- Al₂B₄As₃P₃ (space group Cm): HISS calculated E_g 1.0 eV
- CsAuTe (space group Cmcm): PBEsol+D3(BJ) calculated E_g 1.5 eV
- bismuth dioxide (space group C2/c), ε = +3% along [001], all other strain components zero: HSE calculated E_g 2.2 eV [experimental value: unstrained BiO2 (C2/c): optical gap 2.0 eV (at an unstated temperature)]
- Zn₂Sc₂Zr (space group I4/mmm): TM calculated E_g 0.0 eV
- Ga₂S₂Se (space group Cc), -3% (001) biaxial strain: r²SCAN calculated E_g 2.2 eV
- TaVMoCu (space group F4̄3m): r²SCAN calculated E_g 0.0 eV
- Sr2SiO4 (space group Fddd): PBE0+SOC calculated E_g 6.4 eV
- InB4N5 (space group Imm2), at 3 GPa: DSH calculated E_g 3.8 eV
- Mn₃ZnS₂Te₂ (space group Pm): HSE calculated E_g 2.2 eV
- SnZr₂Se₃S₃ (space group P1): HSE06+D3(BJ) calculated E_g 0.6 eV
- InGa₂AlSb₄ (space group R3m): HSE calculated E_g 0.4 eV
- KVBr6 (space group C2/m): HSE calculated E_g 1.4 eV
- Cd₂Hg₃Se₅ (space group R3m): HSE calculated E_g 0.3 eV
- YMoO₃ (space group Pnma): LDA (remark: not the ground state) calculated E_g 0.0 eV
- KSnH (space group Ama2), -3% (001) biaxial strain: N12-SX (remark: doubtful: the cells may differ in a second way, such as a distortion that only some of them made, so their differences needn't come from the stated change) calculated E_g 1.4 eV
- Cs₂NaCdF₆ (space group Fm3̄m): HISS calculated E_g 0.0 eV
- Sn3Ge4C (space group P3m1), +1% uniaxial strain along [0001]: HSE03 calculated E_g 0.0 eV
- Ca₂RuH₆ (space group Fm3̄m): HSE calculated E_g 3.9 eV
- PbCd₃Se₃Te (space group Pmm2), -1.5% (010) biaxial strain: rev-vdW-DF2 calculated E_g 1.3 eV
- Hf₂GeS₄Se₂ (space group Cm): rVV10 calculated E_g 0.2 eV
- InAlN₂ (space group R3̄m), P = 2.5 GPa: DD-PBE0 calculated E_g 3.0 eV [experimental value: Al0.5In0.5N (alloy, wurtzite, P63mc): optical gap 2.56 eV (film, sputtered on sapphire, degenerate n-type 10^20-10^21 cm-3, Burstein-Moss shifted)]
- magnesium gallate (space group Cmcm): HSE calculated E_g 4.7 eV
- TiS (space group P-6m2): AM05 calculated E_g 0.0 eV
- rhombohedral double perovskite Ba₂BiTaO₆, +1% (101̄0) biaxial strain: HISS (remark: doubtful: the cells may differ in a second way, such as a distortion that only some of them made, so their differences needn't come from the stated change) calculated E_g 4.0 eV [experimental value: Ba2BiTaO6 (R-3): band gap 3.2 eV (film, 40 nm, optical absorption)]
- gallium antimonide (space group P4₂/mnm): HSE calculated E_g 0.7 eV [experimental value: GaSb (F-43m): band gap 0.73 eV (298 K)]
- Zr₂VN₃ (space group Immm): AM05 calculated E_g 0.0 eV
- Al₂TaNbO₈ (space group Imm2): HSE calculated E_g 4.0 eV
- L12 Ni3Ge (space group Pm-3m), +1.6% uniaxial strain along [111]: HSE calculated E_g 0.0 eV
- Mg₃ZnO₄ (space group R3̄m): HSE12 calculated E_g 5.7 eV
- TaNbNi (space group Ima2): r²SCAN calculated E_g 0.0 eV
- SrZn₂AlSi (space group Imm2), constrained to the CaZn₂AlSi lattice: HSE calculated E_g 0.0 eV
- tellurium disulfide (space group R3̄m), (0001) biaxial strain, ε_∥ = -3%, ε_⊥ = 0: LDA calculated E_g 0.5 eV